Calculated properties

When Ir (Fm-3m) is measured, the bulk modulus is 355 GPa. When hcp iridium in P6_3/mmc, no. 194 is calculated with SevenNet-l3i5 (machine-learned potential), the K_0 is 347 GPa.
We ran EAM (force field) on Co2AgCu in P-6m2, no. 187 and found that its K_0 is 141 GPa.
When NbReP in Pnma, no. 62 is calculated with SevenNet-l3i5 (machine-learned potential), the K_0 is 283 GPa.
We ran GGA-PBE on Sn2GeSi in P3m1, no. 156 and found that its K_0 is 50 GPa.
As measured, InAs (F-43m) has a bulk modulus of 58.4 GPa. When WZ indium arsenide is calculated with GGA-PBE, the K_0 is 48 GPa.
When Sc2AlN3 in C2/m, no. 12 is calculated with SevenNet-0 (machine-learned potential), the K_0 is 239 GPa.
As measured, SiO2 (P3221) has a bulk modulus of 36.5 GPa (quartz, isotropic polycrystalline average). We ran rigid-ion Morse (force field) on low quartz (silica) (remark: doubtful: the cell is unstable against strain in DFT) and found that its K_0 is 38 GPa.
When InGaAlP3 in P3m1, no. 156 is calculated with SevenNet-0 (machine-learned potential), the K_0 is 71 GPa.
We ran PET-OMat-S (machine-learned potential) on V2WCrN2 in P4mm, no. 99 and found that its K_0 is 280 GPa.
When Ge3Si7 in R3m, no. 160 is calculated with PET-MAD-S 1.6 (machine-learned potential), the K_0 is 82 GPa.
We ran rigid-ion Morse (force field) on titanium orthosilicate in F-43m, no. 216 and found that its K_0 is 109 GPa.
Experiment gives InN (P63mc) a bulk modulus of 125.5 GPa (wurtzite, X-ray diffraction). We ran DFT-LDA on w-indium nitride and found that its K_0 is 144 GPa.
We ran Stillinger-Weber (force field) on HgZn3S4 in P3m1, no. 156 and found that its K_0 is 83 GPa.
Experimentally, ZrO2 (P21/c) has a bulk modulus of 159 GPa (powder, 298 K, synchrotron X-ray diffraction under hydrostatic pressure). We ran r2SCAN meta-GGA on monoclinic zirconia in P2_1/c, no. 14 and found that its K_0 is 190 GPa.
When antiperovskite Yb3SnO in Pm-3m is calculated with GGA-PBE, the K_0 is 62 GPa.
We ran DFT-LDA on Sn3Ge5Se7Te in Pm, no. 6 and found that its K_0 is 37 GPa.
When Ba2FeNiO6 in P4/mmm, no. 123 is calculated with PET-OMat-S (machine-learned potential), the K_0 is 103 GPa.
As measured, InSb (F-43m) has a bulk modulus of 47 GPa (zincblende). We ran GGA-PBE on zinc-blende indium antimonide and found that its K_0 is 37 GPa.
When Ga5InSb6 in P3m1, no. 156 is calculated with PET-MAD-S 1.6 (machine-learned potential), the K_0 is 47 GPa.
We ran r2SCAN meta-GGA on In5ScN6 in P31m, no. 157 and found that its K_0 is 142 GPa.
When MnMg2In in Fm-3m, no. 225 is calculated with GGA-PBE, the K_0 is 48 GPa.
Experiment gives W (Im-3m) a bulk modulus of 310 GPa (soft). We ran GGA-PBE on tungsten in Im-3m, no. 229 and found that its K_0 is 305 GPa.
We ran SevenNet-l3i5 (machine-learned potential) on CuBiO3 in R-3c, no. 167 and found that its K_0 is 92 GPa.
We ran SevenNet-0 (machine-learned potential) on Pt2NiCu3 in Cm, no. 8 and found that its K_0 is 198 GPa.
When MgZnGe2O6 in R3 (on the lattice of MgZnSn2O6) is calculated with GGA-PBEsol, the K_0 is 26 GPa.
We ran GGA-PBEsol on CdHg4S5 in I-4m2 and found that its K_0 is 60 GPa.
We ran PET-OMat-S+D3(BJ) (machine-learned potential) on chromium arsenate in Cmcm, no. 63 (remark: not the ground state) and found that its K_0 is 106 GPa.
Measurements on CaO (Fm-3m) find a bulk modulus of 111 GPa (300 K). When rock-salt CaO in Fm-3m is calculated with r2SCAN meta-GGA, the K_0 is 117 GPa.
When Y3Sc2InN6 in P2/m, no. 10 is calculated with PET-OMat-S (machine-learned potential), the K_0 is 160 GPa.
When In2GaAlS6 in P-6m2, no. 187 is calculated with GGA-PBEsol, the K_0 is 83 GPa.
As measured, ZnSe (F-43m) has a bulk modulus of 59.5 GPa (cubic, single crystal, 298 K, from single-crystal elastic constants at constant E). When zinc-blende ZnSe in F-43m is calculated with PBE+U, the K_0 is 57 GPa.
We ran GGA-PBE on Li6HgCl8 in Fm-3m, no. 225 and found that its K_0 is 26 GPa.